Calculated properties

Calculations on Cd2SeS (space group Cm) with PET-OMAD-S (machine-learned potential) yield a bulk modulus B_0 of 55 GPa.
Calculations on monoclinic Pb6TeS2Se3 (space group Cm) with DFT-PBE yield a bulk modulus B_0 of 27 GPa.
Calculations on orthorhombic Pt3Si2 (space group Cmcm) with MACE-MPA-0 (machine-learned potential) yield a bulk modulus B_0 of 208 GPa.
Calculations on monoclinic Bi4P4TeS5 (space group P2/m) with SevenNet-l3i5 (machine-learned potential) (remark: doubtful: it relaxed to a cell whose proportions differ from the given one's by over 8%) yield a bulk modulus B_0 of 15 GPa.
Calculations on AuCuIn8 (space group C222) with PET-OMAD-S (machine-learned potential) yield a bulk modulus B_0 of 54 GPa.
Calculations on cubic W2KRbO6 (space group Fm-3m) with DFT-PBEsol yield a bulk modulus B_0 of 219 GPa.
Calculations on monoclinic W3S4Se2 (space group Cm) with PET-MAD-S 1.6+D3(BJ) (machine-learned potential) yield a bulk modulus B_0 of 59 GPa.
With MACE-MPA-0+D3(BJ) (machine-learned potential), we obtain for rhombohedral InAl2ScO6 (space group R3) a bulk modulus B_0 of 197 GPa.
Calculations on A15 Mo3Pt (space group Pm-3n) with DFT-PBEsol yield a bulk modulus B_0 of 292 GPa.
With DFT (LDA), we obtain for rhombohedral GaInS3 (space group R3c) a bulk modulus B_0 of 88 GPa.
Calculations on monoclinic SnGeSTe (space group Cm) with PET-MAD-S 1.6 (machine-learned potential) yield a bulk modulus B_0 of 24 GPa.
Calculations on NbCrAlC (space group P-6m2) with PET-OMat-S (machine-learned potential) yield a bulk modulus B_0 of 155 GPa.
With MACE-MPA-0 (machine-learned potential), we obtain for Sr4Pt3AuAs4 (space group P63/mmc) a bulk modulus B_0 of 71 GPa.
Calculations on IrPtSi2 (space group Pmn21) with rev-vdW-DF2 yield a bulk modulus B_0 of 204 GPa.
With DFT-PBEsol, we obtain for InGa3Sb4 (space group P-43m) a bulk modulus B_0 of 49 GPa.
Calculations on monoclinic Al3Cu2Ag (space group P2/m) with PET-OMAD-S (machine-learned potential) yield a bulk modulus B_0 of 114 GPa.
Calculations on orthorhombic Ti3TaSi4 (space group Pmmm) with DFT-PBEsol yield a bulk modulus B_0 of 151 GPa.
With MACE-MPA-0 (machine-learned potential), we obtain for rhombohedral InAlSc2O6 (space group R3) a bulk modulus B_0 of 168 GPa.
Calculations on orthorhombic Mo2Si3C5 (space group Imm2) with PET-MAD-S 1.6 (machine-learned potential) yield a bulk modulus B_0 of 197 GPa.
Calculations on Ta4AsP3 (space group C2) with DFT-PBE yield a bulk modulus B_0 of 197 GPa.
Calculations on Ga5AlN4P2 (space group Cm) with DFT-PBE yield a bulk modulus B_0 of 122 GPa.
With SevenNet-0 (machine-learned potential), we obtain for trigonal Al2CuNiPt (space group P3m1) a bulk modulus B_0 of 140 GPa.
Calculations on FeCo2Pt (space group C2/m) with EAM (force field) yield a bulk modulus B_0 of 184 GPa.
With SevenNet-l3i5 (machine-learned potential), we obtain for rhombohedral Al2Ga3P4As (space group R3m) a bulk modulus B_0 of 75 GPa.
Calculations on monoclinic CuCoTi2 (space group P21/m) with DFT (LDA) yield a bulk modulus B_0 of 152 GPa.
With DFT (r2SCAN), we obtain for CsCl-type MgLi a bulk modulus B_0 of 27 GPa.
Calculations on orthorhombic NbTa2Ge6 (space group C222) with DFT-PBE yield a bulk modulus B_0 of 148 GPa.
With DFT-PBEsol, we obtain for Ac4O4BrCl3 (space group I4mm) a bulk modulus B_0 of 70 GPa.
Calculations on triclinic Tl4K3CsO4 (space group P1) with DFT-PBEsol yield a bulk modulus B_0 of 21 GPa.
Calculations on monoclinic Al3Ga4InSbAs7 (space group Pm) with PET-OMat-S (machine-learned potential) yield a bulk modulus B_0 of 57 GPa.
With PET-OMAD-S (machine-learned potential), we obtain for orthorhombic Nb6AsP5 (space group Imm2) a bulk modulus B_0 of 174 GPa.
As measured, Ba2MgWO6 (Fm-3m) has a bulk modulus of 137 GPa (powder, high-pressure equation of state). Calculations on double perovskite barium magnesium tungstate (space group Fm-3m) with DFT-PBE yield a bulk modulus B_0 of 122 GPa.